Computed values

| formula | space group | case | measured | functional | remark | result |
|---|---|---|---|---|---|---|
| LaCrSb3 | Pbcm | - | ordered moment = 1.91 μB (single crystal, for Cr, 10 K, neutron diffraction) | PBE | - | N(E) within ~0.4 eV of E_F 0.550 states/eV per atom; degree of spin polarisation around E_F 17.70 %; largest atomic spin magnetic moment 2.531 Bohr magnetons |
| PbGe₅ | C2/m, No. 12 | (001)-oriented surface, slab thickness = 9.8 Å | - | PBE+D3 | - | surface energy per unit area 0.94 J/m² |
| WTiNbVO8 | Pm | - | - | PBEsol | doubtful: the cell and its end members may not have kept one structure | mixing energy relative to WTiV₂O₈ and WTiNb₂O₈ in the Pm structure 1.481 meV per atom |
| rutile SnO₂ | P4₂/mnm, No. 136 | (001)-oriented surface, slab thickness = 4.8 Å | bulk SnO2 (rutile, P42/mnm): band gap = 3.59 eV (direct forbidden) | PBE0@PBE | - | computed minimum direct band gap 2.992 eV |